Simulation summary

Within GFN1-xTB (tight binding), W_{Mo} in hexagonal MoNbSe₄ (molybdenum niobium selenide) in No. 187 (1 of 4 replaced) (remark: doubtful: it relaxed to a cell whose proportions differ from the given one's by over 8%) is found to have a density of states within about 0.4 eV of the Fermi level of 0.535 states/eV per atom.

Within PBE, Au4Ag in R-3m is found to have a volume of 18 Å³ per atom.

Within PBE, the trigonal Al₂AsBi(11-20) surface in No. 156 (film 6.4 angstroms in thickness) (remark: doubtful: it includes the strain energy of another functional's geometry) is found to have a surface energy of 0.4 J/m².

Within PET-OMAD-S (machine-learned potential), RbSnI3 in Pm-3m is found to have a volume of 46 Å³ per atom. Experimentally, RbSnI3 (Pnma) has a volume of 41.84 Å³/atom (diffraction).